Simulation summary

| Compound | Symmetry | Case | measured | Theory | Remark | Result |
|---|---|---|---|---|---|---|
| monoclinic Bi₂SSe₂ | C2/m | - | - | TASK | - | hole mass (harmonic mean over directions) 0.495 m_e |
| tetragonal Li₂MgSiSe₄ | I4̄2m | - | - | r²SCAN | doubtful | mean electron mass 0.28 electron masses |
| cubic molybdenum dioxide | Pa3̄ | - | - | PBEsol+DMFT | - | largest lasting moment of a d shell in the paramagnet 1.521 μB; largest instantaneous moment of a d shell 2.102 μB; mass enhancement of the quasiparticles 3.938 |
| tetragonal ZnRh₅Fe₄ | P4/mmm | - | - | GGA-PBEsol | - | reflectance at 589 nm 64.83 %; refractive index at 589 nm 3.731; extinction coefficient at 589 nm 4.478; refractive index at 193 nm 1.260; extinction coefficient at 193 nm 1.942 |
| monoclinic WHfO₅ | Pm | (001) in-plane biaxial strain of -1% | - | r²SCAN | - | energy relative to the unstrained cell 3.679 meV/atom; mean in-plane stress, positive in tension -4.312 GPa |
| monoclinic GaMn₁₆Ge | C2/m | - | - | GGA-PBEsol | without LO-TO splitting | top optical phonon 324 cm⁻¹ |
| orthorhombic SnPb₂S₃ | Pmmn | (001) in-plane biaxial strain of -1% | - | evGW0@r2SCAN | - | calculated band gap 1.16 eV |
| orthorhombic nickel subsulfide | Cmcm | - | Ni3S2 (R32): volume = 13.60 Å³/atom (diffraction) | GGA-PBEsol | - | volume 11.7 Å³ per atom |
| orthorhombic ordered AlP₀.₂₅As₀.₇₅ | Amm2 | - | - | PET-OMAD-S+D3(BJ) (machine-learned potential) | - | lowest optical phonon at the zone centre (negative if imaginary) 62.71 cm⁻¹ |
| tetragonal Ga₂AgPSe₂ | I4̄m2 | (001) in-plane biaxial strain of -0.5% | - | HSE | - | lattice constant a 3.901 Å; lattice constant c 18.38 Å; density 5.180 g/cm³; mean distance to the nearest neighbour 2.437 Å; shortest distance from P to its first shell of neighbours 2.369 Å; longest distance from P to its first shell of neighbours 2.369 Å |
| monoclinic NiPd₅Ge₄ | Pm | - | - | HSE12s | - | density of states within about 0.2 eV of the Fermi level 0.145 states/eV per atom |
| MgAu5Hg2 | I4/mmm | - | - | r²SCAN | - | volume 18.6 Å³ per atom |
| rhombohedral Co₃RhRu₃ | R3m | - | - | GGA-PBEsol | - | density of states within about 0.2 eV of the Fermi level 1.223 states/eV per atom; spin polarisation near the Fermi level -17.99 %; largest spin moment on one atom 1.523 μB |
| cubic neon | Im3̄m | (001) in-plane biaxial strain of +1% | unstrained Ne (solid, Fm-3m): band gap = 21.58 eV | HSE06+D3 | - | calculated smallest direct gap 14.69 eV; energy relative to the unstrained cell 0.037 meV/atom; mean in-plane stress, positive in tension -0.006 GPa |
| triclinic Ni₂UP₂O₁₀ | P1̄ | - | - | PET-OMat-S (machine-learned potential) | without LO-TO splitting | top optical phonon 1054 cm⁻¹ |
| Eu2O2Te | P-3m1 | - | - | GGA-PBEsol | - | energy of formation -2.59 eV per atom |
| GeC | P3m1 | - | - | GGA-PBEsol | - | volume 12.0 Å³ per atom |
| monoclinic GaSr₂SiAs | P2₁/m | - | - | PET-OMat-S (machine-learned potential) | - | energy of formation -0.61 eV per atom |
| trigonal PtSnTi₂S₈ | P3m1 | (0001) in-plane biaxial strain of -0.8% | - | MN15 | - | calculated smallest direct gap 2.842 eV |
| TiCu2Al | P63/mmc | +0.75% biaxial strain in the (0001) plane | unstrained TiCu2Al (Fm-3m): volume = 13.66 Å³/atom (diffraction) | EAM (force field) | - | volume 15.6 Å³ per atom |
| rhombohedral ZnLaPS | R3̄m | - | - | PET-MAD-S 1.6 (machine-learned potential) | - | lowest optical phonon at the zone centre (negative if imaginary) 47.92 cm⁻¹ |
| monoclinic Cr₂WTaC₄ | C2/m | - | - | PET-OMat-S (machine-learned potential) | - | energy of formation -0.01 eV per atom |
| tetradymite-type Sb₂SeTe₂ | - | (112̄0) in-plane biaxial strain of -1% | unstrained Sb2SeTe2 (rhombohedral tetradymite, R-3m): a = 4.178, c = 29.896 Å (300 K, hexagonal setting, powder XRD) | r2SCAN+D3(BJ) | - | lattice constant a 4.170 Å; lattice constant c 30.01 Å; density 6.323 g/cm³; mean distance to the nearest neighbour 2.971 Å; shortest distance from Te to its first shell of neighbours 2.967 Å; longest distance from Te to its first shell of neighbours 2.977 Å |
| half-Heusler ErNiSb | F-43m | - | - | r²SCAN | - | net moment 1.00 μB per atom |
| tetragonal MoReO₆ | P4/mmm | - | - | GGA-PBEsol | - | energy of formation -1.82 eV per atom |
| tetragonal TlCsSe | P4/nmm | - | - | optB88-vdW | - | volume 38.7 Å³ per atom |
| hexagonal CrMoV₂N₄ | P6̄m2 | keeping the Ta₂MoCrN₄ lattice | - | HSE | - | density of states within about 0.2 eV of the Fermi level 0.394 states/eV per atom |
| tetragonal nickel tantalate | P4₂/mnm | - | - | r²SCAN | - | energy of formation -2.72 eV per atom |
| hexagonal CdGaZr₄C₂ | P6̄m2 | - | - | SG4 | - | volume 17.2 Å³ per atom |
| trigonal Al₃PAsSb | P3m1 | - | - | GGA-PBEsol | - | hole mass (harmonic mean over directions) 0.271 m_e |
| trigonal Nb₂SrBa₃O₉ | P3̄m1 | -1.2% uniaxial deformation along [112̄0] | - | HSE | - | calculated band gap 4.49 eV |
| trigonal GaAg₂Mg₆ | P3̄m1 | - | - | r²SCAN | - | volume 19.3 Å³ per atom |